{"formula": "NbCrMn4", "sg": "F-43m, cubic", "xc": "r2SCAN meta-GGA", "reflectance at 450 nm [%]": 57, "reflectance at 550 nm [%]": 57, "reflectance at 633 nm [%]": 58, "reflectance at 650 nm [%]": 58}
{"formula": "Mg7(HAsO4)4(AsO4)2", "sg": "P-1, triclinic", "xc": "r2SCAN meta-GGA", "45 component of the elastic stiffness tensor in Voigt notation [GPa]": -2.8, "46 component of the elastic stiffness tensor in Voigt notation [GPa]": -3.3, "56 component of the elastic stiffness tensor in Voigt notation [GPa]": -0.8}
{"formula": "Tutton's salt Rb2Cr(SO4)2·6H2O", "xc": "r²SCAN+U", "volume [Å³ per atom]": 11.3, "expt.": "volume = 11.11 Å³/atom (100 K, diffraction)"}
{"formula": "Ag2ZnSiO4", "sg": "Pc, monoclinic", "xc": "r2SCAN meta-GGA", "44 component of the elastic stiffness tensor in Voigt notation [GPa]": 15.6, "55 component of the elastic stiffness tensor in Voigt notation [GPa]": 21.3, "66 component of the elastic stiffness tensor in Voigt notation [GPa]": 15.1, "15 component of the elastic stiffness tensor in Voigt notation [GPa]": 6.1, "25 component of the elastic stiffness tensor in Voigt notation [GPa]": 0.6, "35 component of the elastic stiffness tensor in Voigt notation [GPa]": 7.8}
{"formula": "C9H10ClF2NPd", "sg": "P-1, triclinic", "xc": "HSE06 hybrid DFT", "computed direct gap Eg^dir [eV]": 4.22, "computed band gap with SOC [eV]": 4.18}
{"formula": "Ca2AgSi", "sg": "R3m, rhombohedral", "xc": "r²SCAN+rVV10", "bulk/shear modulus ratio": 1.80, "longitudinal wave velocity [km/s]": 4.13, "speed of sound (transverse waves) [km/s]": 2.33, "mean acoustic wave velocity [km/s]": 2.60, "Debye temp. [K]": 250, "κ_min [W m-1 K-1]": 0.51}
{"formula": "NaAcTe2O8", "sg": "I-4, tetragonal", "xc": "r2SCAN meta-GGA", "r2SCAN band gap without spin-orbit coupling [eV]": 3.10}
{"formula": "Au3InSn3", "sg": "R-3, rhombohedral", "case": "119Sn Mössbauer spectrum", "xc": "r2SCAN meta-GGA", "Sn IS vs. CaSnO3 or SnO2 [mm/s]": 2.57, "Sn Mössbauer ΔEQ [mm/s]": -0.93, "Vzz at the Sn nucleus [×10²¹ V/m²]": 10.7, "asymmetry parameter η of the Sn EFG tensor": 0.54}
{"formula": "CsAgTeF6", "sg": "P1, triclinic", "xc": "HSE06 hybrid DFT", "computed bandgap energy [eV]": 5.12}
{"formula": "SrCaZnN2", "sg": "I4mm, tetragonal", "xc": "r²SCAN shifted to the HSE06 gap", "ordinary index no at 589 nm (E ⊥ c)": 2.34, "index of refraction for c-polarized light (589 nm)": 3.17}
{"formula": "sodalite-type strontium sulfoaluminate", "sg": "I-43m, cubic", "xc": "r2SCAN meta-GGA", "bulk/shear modulus ratio": 2.67, "longitudinal wave velocity [km/s]": 6.33, "speed of sound (transverse waves) [km/s]": 3.16, "mean acoustic wave velocity [km/s]": 3.55, "Debye temp. [K]": 428, "κ_min [W m-1 K-1]": 1.2}
{"formula": "Pt2NiAl", "sg": "P4/mmm, tetragonal", "xc": "r2SCAN meta-GGA", "magnitude of CQ(Al) [MHz]": 0.715, "highest zero-field quadrupole resonance frequency of the Al nuclei [MHz]": 0.215}
{"formula": "LaMn4O(BO3)3", "sg": "Cm, monoclinic", "xc": "r²SCAN+U shifted to the HSE06 gap", "E_onset (direct absorption, α = 1/μm) [eV]": 4.45, "computed excess of the optical onset over the energy gap [eV]": 0.61, "E_onset (direct absorption, α = 10/μm) [eV]": 5.81, "coefficient of direct absorption for 589 nm light [per μm]": 0.00, "ideal solar cell efficiency for a 0.5 μm thick absorber with direct absorption only [%]": 0.0}
{"formula": "Mg4In4Sn5", "sg": "I4/m, tetragonal", "xc": "r2SCAN meta-GGA", "spectral width of the indefinite-permittivity range [eV]": 0.00, "absorptive part ε2 of the interband dielectric function averaged from 800 to 2500 nm": 94}
{"formula": "C12H22Br2", "sg": "C2/c, monoclinic", "xc": "r²SCAN+rVV10", "E_form [eV atom⁻¹]": -0.13}
{"formula": "C16H18BrNO4", "sg": "P21", "xc": "r²SCAN+rVV10", "average net Bader charge per C atom [e]": 0.14, "average net Bader charge per H atom [e]": 0.06, "average net Bader charge per O atom [e]": -0.85, "average net Bader charge per N atom [e]": 0.36, "average net Bader charge per Br atom [e]": -0.12}
{"formula": "Ca4Ni2RhC5", "sg": "C2/m, monoclinic", "xc": "r2SCAN meta-GGA", "Vzz at the Ni nucleus [×10²¹ V/m²]": 10.0, "asymmetry parameter η of the Ni EFG tensor": 0.02, "magnitude of CQ(Ni) [MHz]": 39.2, "highest zero-field quadrupole resonance frequency of the Ni nuclei [MHz]": 19.6, "Vzz at the Rh nucleus [×10²¹ V/m²]": 19.5, "asymmetry parameter η of the Rh EFG tensor": 0.74}
{"formula": "CeAuAl3", "sg": "I4mm, tetragonal", "xc": "r2SCAN meta-GGA", "average Bader volume per Ce atom [Å3]": 22.1, "average Bader volume per Au atom [Å3]": 35.4, "average Bader volume per Al atom [Å3]": 14.8}
{"formula": "TlCuMnTeSe2", "sg": "P2_1/m, monoclinic", "xc": "r2SCAN meta-GGA", "density of states at the Fermi level [per eV per atom]": 0.36}
{"formula": "BiCoSe", "sg": "P213", "xc": "r2SCAN meta-GGA", "average Bader volume per Bi atom [Å3]": 23.3, "average Bader volume per Co atom [Å3]": 12.6, "average Bader volume per Se atom [Å3]": 21.8}
{"formula": "Ta5Nb4Pt", "sg": "P4/mmm, tetragonal", "xc": "r2SCAN meta-GGA", "computed bandgap energy [eV]": 0.00}
{"formula": "double perovskite cesium sodium scandium chloride", "xc": "r²SCAN+rVV10", "highest zero-field quadrupole resonance frequency of the Cl nuclei [MHz]": 5.37}
{"formula": "Ca5Mg3", "sg": "Cmmm, orthorhombic", "xc": "r2SCAN meta-GGA", "unscreened free-carrier plasma energy ħω_p [eV]": 3.37, "minimum Drude plasma frequency over polarization directions [eV]": 3.10, "energy of the lowest plasmon mode [eV]": 9.33, "−ε′/ε″ (633 nm)": 2.4, "solar absorptance of an opaque sample [%]": 25, "visible transmittance T_vis at a film thickness of 10 nm [%]": 57}
{"formula": "Ca2Ni2Al3", "sg": "C2/m, monoclinic", "xc": "r2SCAN meta-GGA", "colour parameter L*": 76, "a* value": 0.00, "CIELAB yellow-blue coordinate b*": 3, "C*": 3}
{"formula": "NbRuAs", "sg": "P-62m, hexagonal", "xc": "r2SCAN meta-GGA", "volume [Å³ per atom]": 15.4}
{"formula": "Ti3RhAl2C", "sg": "Fd-3m, cubic", "xc": "r2SCAN meta-GGA", "Vzz at the Ti nucleus [×10²¹ V/m²]": -5.02, "asymmetry parameter η of the Ti EFG tensor": 0.47, "magnitude of CQ(Ti) [MHz]": 30.0, "highest zero-field quadrupole resonance frequency of the Ti nuclei [MHz]": 6.28, "Vzz at the Rh nucleus [×10²¹ V/m²]": 5.71, "asymmetry parameter η of the Rh EFG tensor": 0.00}
{"formula": "BaPtSn2Ge", "sg": "I4mm, tetragonal", "xc": "r2SCAN meta-GGA", "Ba 5d contribution to N(EF) in states per eV per Ba atom": 0.20, "Pt 5d contribution to N(EF) in states per eV per Pt atom": 0.19, "Sn 5s contribution to N(EF) in states per eV per Sn atom": 0.054, "Sn 5p contribution to N(EF) in states per eV per Sn atom": 0.25, "Ge 4s contribution to N(EF) in states per eV per Ge atom": 0.017, "Ge 4p contribution to N(EF) in states per eV per Ge atom": 0.34}
{"formula": "Ca2AgGe2", "sg": "P4/mbm, tetragonal", "xc": "r2SCAN meta-GGA", "plasma energy ħω_p [eV]": 3.63, "Fermi-surface rms average of vF [×10⁵ m/s]": 5.48, "ρλ [×10⁻¹⁶ Ω m²]": 22.2, "ωp,min [eV]": 2.64, "largest principal value of ωp [eV]": 4.04, "figure of merit ρλ along the optimal transport axis [×10⁻¹⁶ Ω m²]": 19.5}
{"formula": "ScZrAg4", "sg": "P4/mmm", "xc": "r2SCAN meta-GGA", "density of states at the Fermi level [per eV per atom]": 0.30}
{"formula": "ordered La3PTe1.5Se0.5", "sg": "C2/m, monoclinic", "xc": "r²SCAN+rVV10", "average Bader volume per La atom [Å3]": 23.7, "average Bader volume per P atom [Å3]": 32.9, "average Bader volume per Te atom [Å3]": 42.0, "average Bader volume per Se atom [Å3]": 33.5}
{"formula": "KNd2CuS4", "sg": "Cmcm, orthorhombic", "xc": "r2SCAN meta-GGA", "44 component of the elastic stiffness tensor in Voigt notation [GPa]": 23.3, "55 component of the elastic stiffness tensor in Voigt notation [GPa]": 28.6, "66 component of the elastic stiffness tensor in Voigt notation [GPa]": 38.7}
{"formula": "hafnium oxide", "sg": "Pbcn, orthorhombic", "xc": "r2SCAN meta-GGA", "bulk/shear modulus ratio": 2.31, "longitudinal wave velocity [km/s]": 5.63, "speed of sound (transverse waves) [km/s]": 2.95, "mean acoustic wave velocity [km/s]": 3.30, "Debye temp. [K]": 426, "κ_min [W m-1 K-1]": 1.2, "expt.": "HfO2 (P21/c): Debye temperature = 484 K (polycrystal, from elastic constants, from sonic-resonance elastic moduli)"}